Formula  Space group  Case  Theory  Remark  Result  experiment
CuSbSe  Pmn2_1, No. 31  -  MACE-MPA-0 (machine-learned potential)  -  incompressibility 59 GPa  -
PtPd3Y4  P4/mmm, No. 123  -  DFT (r2SCAN)  -  heat of formation -1.02 eV/atom  -
Sc3As2Se  C2/m, No. 12  ordered C2/m structure  hybrid DFT (HSE06)  doubtful: it includes the strain energy of another functional's geometry  heat of formation -1.72 eV/atom  -
H8NC3Cl  P2_1/c, No. 14  +1.2% uniaxial strain parallel to [010]  vdW-DF3-opt2  -  computed Eg 5.28 eV  -
In4NiGdGe2  R-3m, No. 166  -  MACE-MPA-0 (machine-learned potential)  -  c44 30.70 GPa; ν (Hill average) 0.291; longitudinal wave velocity of the polycrystalline aggregate 3.721 km/s; shear sound speed (polycrystalline) 2.021 km/s; Debye temperature from elastic constants 236.1 K  -
PbS  Pm-3m, No. 221  -  DFT (r2SCAN)  -  atomic volume 24.1 Å3/atom  PbS (Fm-3m): volume 26.15 Å³/atom (diffraction)
MnPd4Ni  P-1  -  HSE12s  -  net magnetic moment μ 0.17 μB/atom  -
NiY2O4  I4/mmm, No. 139  -  PET-OMat-S (machine-learned potential)  -  maximum zone-centre phonon frequency ω_max of the modelled cell 799.9 cm-1  -
PdFe  Pm-3m, No. 221  -  DFT-PBEsol  not the ground state; without LO-TO splitting  top zone-centre optical mode 184 cm-1  -
W2MoSe3STe2  P1  P1 order with 46% unlike pairs  TASK  -  computed Eg 1.23 eV  -
Al6Ta3Hf2  Cmmm, No. 65  -  PET-OMAD-S (machine-learned potential)  -  atomic volume 16.9 Å3/atom  -
GaCsCl3  Pm-3m, No. 221  -  MACE-MPA-0 (machine-learned potential)  without LO-TO splitting  top zone-centre optical mode 155 cm-1  -
InNi4Au  Cmmm, No. 65  -  AM05  -  electronic DOS in a window of about ±0.2 eV centered on the Fermi energy 1.284 states/eV per atom  -
GaPd  Pm-3m, No. 221  -  DFT (LDA)  -  c44 49.92 GPa; ν (Hill average) 0.417; longitudinal wave velocity of the polycrystalline aggregate 4.557 km/s; shear sound speed (polycrystalline) 1.715 km/s; Debye temperature from elastic constants 240.3 K  -
LiCaSeF  P4/nmm, No. 129  in the SrLiSeF lattice  DFT-PBEsol  -  modulus of rigidity (Hill average) 18.86 GPa; aggregate Young's modulus Y (VRH) 47.64 GPa; c11 79.59 GPa; c12 6.04 GPa; c13 17.28 GPa  -
Hg8SeTe7  Pmm2  -  DFT-PBEsol  -  atomic volume 33.9 Å3/atom  -